Calculated properties

Formula; Space group; experiment; Functional; Result
Be1 Ge1 Ti1; #129; -; r2SCAN+rVV10; total magnetic moment per atom 0.00 Bohr magnetons per atom
Ca2AgBiS4; Cmmm; -; r2SCAN meta-GGA; "density ρ 4.78 g/cm^3; E_hull (compound itself excluded from the hull) 3 meV atom⁻¹; cohesive energy (E_coh) 4.03 eV/atom"
C1 Fe1 Gd2 La1; #62; -; DFT (PBE); "density ρ 7.77 g/cm^3; E_hull (compound itself excluded from the hull) 226 meV atom⁻¹; cohesive energy (E_coh) 4.81 eV/atom; DOS at the Fermi level 1.07 per eV per atom"
H3 I3 O1 P2; #1; -; vdW-DF2; density ρ 3.24 g/cm^3
Co2 O3 Sr1; #36; -; r2SCAN+U; total magnetic moment per atom 0.00 Bohr magnetons per atom
Ge1 O2; #217; Ge1 O2 (amorphous): optical gap 5.63 eV; DFT (PBE); computed energy band gap 3.64 eV
O6 Sr3 W1; #148; -; r2SCAN meta-GGA; E_f -2.97 eV/atom
B1 Cr1 N1 Ti1; #63; -; r2SCAN meta-GGA; bulk elastic modulus 307 GPa
Ni3 Pb2 S2; #199; Ni3 Pb2 S2 (R-3m): volume 17.51 Å³/atom (diffraction); r2SCAN meta-GGA; volume per atom 18.5 Å³ per atom
Ag6 Al2 Ge2 O9; #1; -; r2SCAN meta-GGA; total magnetic moment per atom 0.00 Bohr magnetons per atom
α-BaCu2Se2; -; band gap 1.63 eV (diffuse reflectance); HSE06 hybrid DFT; computed Eg^dir 1.75 eV
rhombohedral perovskite BiAlO3; -; -; DFT (PBE); total magnetic moment per atom 0.00 Bohr magnetons per atom